Calculated properties

ordered Zr0.4Ti0.6N in C2/m, no. 12, biaxially strained by +1.5% in the (001) plane
functional: PET-OMAD-S (machine-learned potential)
volume: 10.5 Å³ per atom

lanthanum yttrium oxide (LaYO3) in P-3m1, no. 164, biaxially strained by +0.8% in the (0001) plane
functional: DFT-LDA
strain normal to the (0001) plane: -1.006 %

ZrGe2SiO8 in Pmmm, no. 47
functional: r²SCAN
energy of formation: -2.36 eV per atom

Al6C5 in C2/m, no. 12
functional: LAK
density of states within about 0.4 eV of the Fermi level: 0.331 states/eV per atom

ordered Sn0.125Si0.375Ge0.5 in P-4m2, no. 115, uniaxial strain ∥ [001]: +1.6%, transverse dimensions constant
functional: HSE06@PBE
computed smallest direct gap: 0.958 eV

IrSi in P213, -0.5% uniaxial strain along [001]
functional: GGA-PBEsol
remark: without LO-TO splitting
top optical phonon: 363 cm⁻¹

TiNbN2 in P4/mmm, +1.5% biaxial strain in the (001) plane
functional: GGA-PBE
density of states within about 0.2 eV of the Fermi level: 0.487 states/eV per atom
mean Fermi velocity: 7.532 10⁵ m/s
energy relative to the unstrained cell: 8.552 meV/atom
mean in-plane stress, positive in tension: 9.663 GPa

CrVO4 in Cmmm, started as P2/m
functional: rSCAN
net moment: 0.50 μB per atom

EuCd4Zn in P-62m
functional: PBE+U
volume: 24.2 Å³ per atom

InAl2PAs2 in Imm2, +2.4% biaxial strain in the (010) plane
functional: HSE06@PBE
computed band gap: 1.63 eV

gallium phosphide (GaP) in P63/mmc, no. 194
functional: PET-MAD-S 1.6 (machine-learned potential)
energy relative to the R-3m structure: 404.6 meV/atom

CdZn2O3 in Cm, no. 8
functional: GGA-PBE
energy of formation: -1.26 eV per atom

w-boron nitride, -1% [11-20] uniaxial strain
functional: HSE06@PBE
computed smallest direct gap: 9.998 eV
experiment: BN (hexagonal (layered), P63/mmc): smallest direct gap = 6.42 eV (film, 300 K, photocurrent excitation spectroscopy)

AlCu in R-3m, -1.2% uniaxial strain along [0001]
functional: PET-OMat-S (machine-learned potential)
volume: 13.5 Å³ per atom
experiment: unstrained AlCu (C2/m): volume = 14.03 Å³/atom (diffraction)

HfSi3O8 in Pmm2, no. 25
functional: GGA-PBE
density: 5.822 g/cm³
mean distance to the nearest neighbour: 1.817 Å
lattice constant a: 6.244 Å
lattice constant b: 6.251 Å
lattice constant c: 5.712 Å
mean distance from the Hf site to its 6 nearest neighbours: 2.023 Å

Ni3SSe2 in Cmcm, no. 63
functional: GGA-PBE
remark: without LO-TO splitting
top optical phonon: 351 cm⁻¹

hafnium carbide (HfC) in P63/mmc, no. 194
functional: MACE-MPA-0 (machine-learned potential)
volume: 14.2 Å³ per atom

Sr2MgReO6 in Fm-3m, at 10 GPa
functional: PET-OMat-S (machine-learned potential)
volume: 11.9 Å³ per atom
experiment: Sr2MgReO6 (I4/mmm) at ambient pressure: volume = 12.30 Å³/atom (diffraction)

PbSrRu2O6 in Imm2
functional: revTPSS
density of states within about 0.2 eV of the Fermi level: 0.399 states/eV per atom
spin polarisation near the Fermi level: -37.89 %
largest spin moment on one atom: 1.279 μB

PbSiAs2 in R3m, no. 160
functional: GGA-PBEsol
density of states within about 0.2 eV of the Fermi level: 0.453 states/eV per atom

Au4Pb2P3Sb in Cm, no. 8
functional: GGA-PBEsol
lattice constant a: 11.61 Å
lattice constant b: 3.373 Å
lattice constant c: 11.64 Å
density: 10.33 g/cm³
mean distance to the nearest neighbour: 2.431 Å
β of the conventional cell: 92.32 °

Sc8AlInN10 in P4/m, no. 83, [110]–[001] shear strain: +3%
functional: PET-OMat-S (machine-learned potential)
energy relative to the unstrained cell: 4.847 meV/atom
shear stress: 4.545 GPa

ordered WS1.75Te0.25 in Cm, no. 8, +0.8% [100] uniaxial strain
functional: PBE+D3(BJ)
hole mass (harmonic mean over directions): 0.741 m_e
energy relative to the unstrained cell: 0.741 meV/atom
uniaxial stress, positive in tension: 1.690 GPa

LaScO3 in C2/m, -1.5% biaxial strain in the (100) plane
functional: GGA-PBEsol
mean electron mass: 0.99 electron masses

ordered SnS0.5Se0.5 in P4/mmm, no. 123
functional: r2SCAN+rVV10
remark: doubtful: it includes the strain energy of another functional's geometry
energy of formation: -0.45 eV per atom

NaAlSi in P4/nmm, +0.75% uniaxial strain along [001]
functional: GGA-PBEsol
lattice constant a: 4.098 Å
lattice constant c: 7.353 Å
density: 2.099 g/cm³
mean distance to the nearest neighbour: 2.745 Å
shortest distance from Na to its first shell of neighbours: 3.112 Å
longest distance from Na to its first shell of neighbours: 3.528 Å
experiment: unstrained NaAlSi (P4/nmm): a = 4.119, c = 7.362 Å (polycrystal)

HfWO5 in Pmn21, no. 31, at 2.5 GPa
functional: GGA-PBE
lattice constant a: 3.843 Å
lattice constant b: 3.924 Å
lattice constant c: 13.28 Å
density: 7.334 g/cm³
mean distance to the nearest neighbour: 1.898 Å
shortest distance from Hf to its first shell of neighbours: 1.975 Å

wurtzite-derived magnesium germanium nitride, biaxially strained by +1.5% in the (001) plane
functional: GGA-PBEsol
longest distance from N to its first shell of neighbours: 2.127 Å
strain normal to the (001) plane: -0.989 %

KBiZr2O6 in C2/m, no. 12
functional: r²SCAN
energy of formation: -2.68 eV per atom

B2 ScCd in Pm-3m, no. 221
functional: GGA-PBE
bulk modulus: 68 GPa

RuCo2NiSi8 in C2/m, no. 12
functional: DFT-LDA
remark: doubtful: it includes the strain energy of another functional's geometry
energy of formation: -0.51 eV per atom

TaTe2 in Pa-3
functional: PBE+D3(BJ)
density: 9.235 g/cm³
mean distance to the nearest neighbour: 2.792 Å
lattice constant a: 6.795 Å
shortest distance from Ta to another atom: 2.792 Å
experiment: TaTe2 (monoclinic, C2/m): density = 9.4 g/cm³ (298 K)